Formula	Symmetry	Case	Theory	Remark	Result	experiment
Na2YInI6	#146	Cd_Na center (site 2 of 2), 1 of 6 replaced	DD-RSH-CAM	doubtful	computed maximum gap around the Fermi energy 1.735 eV	-
In5Ga2N7	#119	Sn_In center (site 1 of 3), 10% Sn-doped	r2SCAN	-	computed HOMO-LUMO gap 0.000 eV	-
Ca2PdAu	-	(010) surface slab, ~9 Å thick, indexed on the ordered crystal's axes, outermost Au replaced by Zn	HISS+SOC	-	electronic density of states near the Fermi level (within about 0.2 eV) 0.388 states/eV per atom	-
YSc2N3	#59	Hf_Sc center (site 1 of 2), 1 of 8 replaced	r2SCAN	doubtful	substitution energy -0.35 eV	-
BaAlBO3F2	#190	Hg_Al center, 1 of 6 replaced	r2SCAN+D3(BJ)-ATM	-	computed maximum gap around the Fermi energy 4.280 eV; computed HOMO-LUMO gap 0.000 eV	undoped BaAlBO3F2 (P-62c): optical gap 7.52 eV (UV absorption edge)
Na4NiPtSe4	#8	-	MACE-MPA-0 (machine-learned potential)	-	G_Hill 12.34 GPa; isotropic Young's modulus in the Voigt–Reuss–Hill (VRH) scheme 32.97 GPa; maximum phonon frequency at Γ (simulation cell) 265.6 1/cm; excess enthalpy over a mechanical mixture of Cmc21 Na2PtSe2 and Cmc21 Na2NiSe2 4.292 meV/atom; Poisson's ratio νH in the Hill approximation 0.336; polycrystalline P-wave velocity 3.188 km/s	-
ZrNb2MoS8	P3m1	neutral Mo-on-Nb antisite (site 2 of 2), 36-atom cell, from the pure elements	PET-OMat-S (machine-learned potential)	doubtful: it includes the strain energy of another functional's geometry	formation energy 0.47 eV	-
La2In(001) surface	#62	14.6-Å-thick slab	BLYP	-	electron work function 2.28 eV	-
ScIn2AlN4	R3m	-	vdW-DF3-opt2	-	me* 0.37 m0	-
Nb4Rh	R-3m	(11-20) surface, 9.1 Å film	HSE06	-	electronic density of states near the Fermi level (within about 0.2 eV) 0.776 states/eV per atom	-
Hf2VPd2Ni2As4	#6	In_Pd center (10-fold site), 1 of 6 replaced	r2SCAN	-	substitution energy 2.21 eV	-
CoPt2Ni(100) surface	#139	5.7-Å-thick slab	HSE06	doubtful: the cells may be in different spin or electronic states, so their differences needn't come from the stated change	electron work function 4.77 eV	-
NaBrF2	#194	Te_Br center, 1 of 8 replaced	PBEsol	doubtful: the moment doesn't fit the electron count, so bands are partly filled on this k-mesh	total spin moment per cell 0.779 Bohr magnetons; maximum local spin moment 0.344 Bohr magnetons	-
MnPdP(100) surface	#129	3.6-Å-thick slab	HSE06	-	spin polarisation near the Fermi level 96.99 %; maximum local spin moment 4.190 Bohr magnetons	-
CsHg2TlTe2Se2	#5	-	PBEsol	-	strong-absorption onset (α = 10 μm⁻¹) 1.610 eV; optical constant n at 193 nm 1.399; k (193 nm) 1.601	-
HfZr5Al6	C2/m	middle pair	PBEsol	-	electronic density of states near the Fermi level (within about 0.4 eV) 0.793 states/eV per atom; pair interaction energy (negative = attractive) -0.004 eV	-
VMoO5	P4/n	Lu substituting for Mo, 1 in 4	PBEsol	-	total spin moment per cell 0.000 Bohr magnetons; maximum local spin moment 0.000 Bohr magnetons	-
Nb2Pd9Bi	#123	Sc_Nb center, 1 of 4 replaced	r2SCAN	-	electronic density of states near the Fermi level (within about 0.4 eV) 0.511 states/eV per atom	-
BaZnGa	#194	Sr_Ba center, 1 of 8 replaced	SevenNet-l3i5 (machine-learned potential)	-	substitution energy 0.02 eV	-
ordered In0.8Al0.2P0.2As0.8(100) surface	#119	6.3-Å-thick slab	LDA	-	computed min. direct gap 0.796 eV	-
LaPtSn	P31m	Al substituting for Sn, 1 in 9	optB88-vdW	-	electronic density of states near the Fermi level (within about 0.4 eV) 0.362 states/eV per atom	-
BaThSb2(11-20) surface	#166	9.2-Å-thick slab	HSE06	-	ionization energy 3.87 eV	-
VMoAs4(010) surface	#8	4.9-Å-thick slab	BEEF-vdW	-	electronic density of states near the Fermi level (within about 0.2 eV) 0.694 states/eV per atom	-
IrAgCu6	#123	Cd_Ag center, 1 of 4 replaced	LDA	-	electronic density of states near the Fermi level (within about 0.4 eV) 0.554 states/eV per atom	-
Zr5Pb3As	P63/mcm	Sn substituting for As, 1 in 4	HSE06	-	substitution energy 1.97 eV	-
Pd4Ag3	-	(101) film, about 8 Å thick ({771} on the underlying cubic axes), with Au for the outermost Ag	HSE06	-	computed bandgap energy 0.00 eV	-
ordered CsCuS0.5Se0.5	#38	Cu_S^{0} center, relative to the pure elements, supercell of 36 atoms	MS-B86bl	doubtful: it includes the strain energy of another functional's geometry	formation energy 4.60 eV	-
Pd2AuCu2	-	(001) surface slab, ~9 Å thick ({110} of the parent tetragonal lattice), outermost Pd replaced by Pt	PBEsol	-	electronic density of states near the Fermi level (within about 0.2 eV) 0.747 states/eV per atom	-
ordered Mg0.5Zn0.5S0.75Te0.25	#156	Zn_i^{0} center, calculated in a cell of 32 atoms	MS-B86bl	doubtful	total spin moment per cell 0.112 Bohr magnetons; maximum local spin moment 0.026 Bohr magnetons	-
Sr2CaPd3Sb4	P-4m2	neutral Sb vacancy (site 3 of 3), 30-atom cell, from the pure elements	SOGGA11	doubtful: it includes the strain energy of another functional's geometry	formation energy 1.52 eV	-
Mg2MnI6	P-31m	sheet, 2 layers	SCAN+rVV10	-	magnetization M 0.56 μB per atom	-
Zr2ZnN	#194	V_Zr^{0} center, relative to the pure elements, supercell of 32 atoms	rMS-RPBEl	doubtful: it includes the strain energy of another functional's geometry	formation energy 3.38 eV	-